{"compound": "RbI2Br", "space_group": "Pnma, #62", "method": "r²SCAN+rVV10", "minimum optical phonon frequency at q = 0 [cm⁻¹]": 35, "maximum phonon frequency ω_max at Γ (with NAC) [cm⁻¹]": 179}
{"compound": "TlSe-type InTlS2", "space_group": "I4/mcm, #140", "method": "r2SCAN", "mean atomic volume [A^3/atom]": 26, "measured": "InTlS2 (P63/mmc): volume = 23.63 Å³/atom (diffraction)"}
{"compound": "Ni4Si3P9", "space_group": "R3, #146", "method": "r²SCAN, from the Fermi surface", "average plasma frequency ωp [eV]": 2.19}
{"compound": "Na13Mg4C8O24Cl5", "space_group": "F23, #196", "method": "r2SCAN", "mean atomic volume [A^3/atom]": 13}